DFT results

With vdW-DF2, we obtain for GaAuSe2 (C2/m, no. 12) (using the AuAlSe2 cell parameters) a density of states within about 0.2 eV of the Fermi level of 0.137 states/eV per atom. Calculations on CoRuSi (P4/nmm, no. 129) with r²SCAN-L yield a density of states within about 0.2 eV of the Fermi level of 0.898 states/eV per atom, a spin polarisation near the Fermi level of 18.69 % and a largest spin moment on one atom of 0.626 μB. Calculations on SnIn2Au2 (P-3m1, no. 164) with DFT-PBEsol (remark: doubtful: the k-mesh, or the interpolation on it, may be too coarse) yield a density of states within about 0.2 eV of the Fermi level of 0.377 states/eV per atom. With PBEsol+SOC, we obtain for PbCo2Mn (Fm-3m, no. 225) (+0.75% uniaxial deformation along [001]) a density of states within about 0.2 eV of the Fermi level of 0.366 states/eV per atom, a largest spin moment on one atom of 3.228 μB and a largest orbital moment on one atom, in size of 0.042 μB. Calculations on Ag2Mn3Ir (Pm, no. 6) with DFT-PBEsol yield a density of states within about 0.2 eV of the Fermi level of 0.718 states/eV per atom, a spin polarisation near the Fermi level of -8.52 % and a largest spin moment on one atom of 3.652 μB. Calculations on CrTiP (P-62m, no. 189) with DFT-r2SCAN yield a density of states within about 0.2 eV of the Fermi level of 0.513 states/eV per atom. Experiment gives Ni3Co (alloy, Fm-3m) an ordered moment of 1.9 μB (for Co, neutron diffuse scattering). With r²SCAN+rVV10, we obtain for Ni3Co (P-6m2, no. 187) a density of states within about 0.2 eV of the Fermi level of 1.141 states/eV per atom, a mean Fermi velocity of 3.070 10⁵ m/s, a spin polarisation near the Fermi level of -75.88 % and a largest spin moment on one atom of 1.988 μB. Calculations on RuCs2Cl5Br (I4mm, no. 107) (under uniaxial strain of +1.5% in the [100] direction, other dimensions fixed) with AM05 yield a density of states within about 0.2 eV of the Fermi level of 0.777 states/eV per atom, a spin polarisation near the Fermi level of -99.99 % and a largest spin moment on one atom of 1.414 μB. Calculations on Os3W (Pmmn, no. 59) with AM05 yield a density of states within about 0.2 eV of the Fermi level of 0.788 states/eV per atom. With PBEsol+SOC, we obtain for RuHfSr2O6 (C2/m, no. 12) (pressure: 10 GPa) a density of states within about 0.2 eV of the Fermi level of 0.269 states/eV per atom, a largest spin moment on one atom of 1.358 μB and a largest orbital moment on one atom, in size of 0.045 μB. Calculations on Hf3B2N (P-3m1, no. 164) (+2.4% uniaxial deformation along [0001]) with AM05 yield a density of states within about 0.2 eV of the Fermi level of 0.343 states/eV per atom. With PBEsol+SOC, we obtain for AlLaBi2O6 (P4/mmm, no. 123) a density of states within about 0.2 eV of the Fermi level of 0.148 states/eV per atom. With vdW-DF3-opt2, we obtain for Ag4Mg5Tl (P4/mmm) a density of states within about 0.2 eV of the Fermi level of 0.287 states/eV per atom. With DFT-r2SCAN, we obtain for AgTi (Pm-3m, no. 221) (using the TiRu cell parameters) a density of states within about 0.2 eV of the Fermi level of 0.658 states/eV per atom, a mean Fermi velocity of 3.837 10⁵ m/s, a spin polarisation near the Fermi level of 5.41 %, an elastic constant C11 of 263.5 GPa, an elastic constant C12 of 266.3 GPa and an elastic constant C44 of 118.5 GPa. With optB86b-vdW, we obtain for a sheet of ReMoTe4 a density of states within about 0.2 eV of the Fermi level of 0.373 states/eV per atom. With HSE12s, we obtain for Rh5Hf (Cmmm, no. 65) ((001) plane strained biaxially by -1%) a density of states within about 0.2 eV of the Fermi level of 0.674 states/eV per atom, an energy relative to the unstrained cell of 3.806 meV/atom and a mean in-plane stress, positive in tension of -4.336 GPa.